LDA gives Mn2CoNiGe2 in P-6m2 (-1.5% biaxial strain in the (0001) plane) a net magnetic moment of 0.79 μB per atom.

PBEsol predicts that bcc Fe in Im-3m (+1% biaxial strain in the (001) plane) has a net magnetic moment of 2.19 μB per atom. Experiment gives unstrained Fe (bcc, Im-3m) a saturation moment per atom of 2.2 μB.

r2SCAN predicts that Rb5Fe3O6 in I-42d has a net magnetic moment of 0.21 μB per atom.

LDA gives CoAl in P6_3/mmc a net magnetic moment of 0.19 μB per atom.

PBE predicts that a sheet of VSe2 (-1% uniaxial strain along a shortest lattice vector) (remark: not the ground state; doubtful) has a net magnetic moment of 0.19 μB per atom.

PBEsol predicts that BaMnF4 in Cmc2_1 (spins ferromagnetic) has a net magnetic moment of 0.83 μB per atom.

r2SCAN predicts that Tl2Ni2Si2O7 in Ama2 has a net magnetic moment of 0.31 μB per atom.

PBE gives Ta3CoPt2Al3 in P-62c a net magnetic moment of 0.00 μB per atom.

PBE gives W3CrN4 in P3m1 a net magnetic moment of 0.24 μB per atom.

AM05 predicts that CuNiCl4 in Cmmm (on the lattice of CuFeCl4) (remark: doubtful: it relaxed to a cell whose proportions differ from the given one's by over 8%) has a net magnetic moment of 0.17 μB per atom.

PBEsol gives Mn2Co2N in Cmmm (+4.5% shear strain between [010] and [100]) a net magnetic moment of 1.32 μB per atom.

PW91 predicts that perovskite EuTiO3 in Pm-3m has a net magnetic moment of 1.40 μB per atom. Experimentally, EuTiO3 (I4/mcm) has a saturation moment per atom of 1.386 μB (powder, in a saturating field, 1.3 K, saturation magnetisation above 1.4 T).

optB88-vdW predicts that MnPd2Ni in Pmm2 has a net magnetic moment of 1.12 μB per atom.

PBEsol gives Mn3SnC in Pm-3m (-1% biaxial strain in the (001) plane) a net magnetic moment of 0.64 μB per atom. As measured, unstrained Mn3SnC (perovskite, Pm-3m) has a saturation moment per atom of 0.42 μB (ferromagnetic, per Mn atom).

r2SCAN predicts that Pb2NbTiO6 in P4/mmm has a net magnetic moment of 0.07 μB per atom.

rSCAN gives DyBi2O4Br in P4/mmm (on the lattice of DyBi2O4Cl) a net magnetic moment of 0.63 μB per atom.